Task: estimate the PBE+U result for MnTeO$_{4}$ (space group P2$_{1}$/c, no. 14).
Answer: formation energy -1.59 eV per atom

Task: estimate the r2SCAN+U result for FeSbO$_{4}$ (space group P-42$_{1}$m, no. 113).
Answer: density 6.03 g/cm³ and energy above competing phases -81 meV/atom
Experiment gives FeSbO4 (rutile, P42/mnm) a density of 6 g/cm³ (powder).

Q: What does r2SCAN meta-GGA give for TlScS2 (space group P-3m1)?
A: The calculated least direct gap is 2.10 eV.

Q: What does r2SCAN meta-GGA give for GdPdGa$_{2}$ (space group Cmcm, no. 63)?
A: The net magnetic moment is 1.83 μB per atom.

Task: estimate the r2SCAN meta-GGA result for LuMgNi4Sn2 (space group R-3m).
Answer: volume 15.2 Å³ per atom

Q: What does r2SCAN meta-GGA give for Cs3TlPb4 (space group Cmcm)?
A: The electronic permittivity by r2SCAN is 7.74.

Q: What does r2SCAN meta-GGA give for BaMnIrO$_{6}$ (space group P312, no. 149)?
A: The net magnetic moment is 0.00 μB per atom.

Task: estimate the r2SCAN+rVV10 result for BaHPO$_{4}$·H$_{2}$O (space group P1, no. 1).
Answer: density 3.76 g/cm³ and cohesive energy 4.84 eV/atom

Task: estimate the r2SCAN meta-GGA result for GdPt$_{2}$Ge$_{2}$ (space group C2/m, no. 12).
Answer: formation energy -0.93 eV per atom

Task: estimate the HSE06 hybrid DFT result for LiB$_{3}$O$_{5}$ (space group Amm2, no. 38).
Answer: calculated band gap 4.31 eV
Experiment gives LiB3O5 (Pna21) a band gap of 7.75 eV (298 K, direct).

Task: estimate the DFT-LDA result for RbPt4Tl (space group Cm).
Answer: net magnetic moment 0.00 μB per atom

Q: What does r2SCAN+U give for Na$_{5}$V$_{2}$N$_{2}$F$_{10}$ (space group P-1, no. 2)?
A: The formation energy is -2.66 eV per atom.

Task: estimate the r2SCAN meta-GGA result for V$_{6}$Ge$_{2}$Si (space group P-62m, no. 189).
Answer: shear modulus 75 GPa and Young's modulus 186 GPa

Q: What does r2SCAN+rVV10 give for Hg$_{2}$PtF$_{6}$ (space group R-3, no. 148)?
A: The net magnetic moment is 0.00 μB per atom.

Task: estimate the r2SCAN meta-GGA result for CaCu5-type LaCu5 (space group P6/mmm) (element: H).
Answer: mean binding energy of the H that fills it 0.18 eV

Task: estimate the DFT (PBE) result for Eu$_{2}$SiO$_{4}$ (space group C2/m, no. 12).
Answer: volume 14.2 Å³ per atom
In experiments on Eu2SiO4 (Pnma), the volume is 14.10 Å³/atom (diffraction).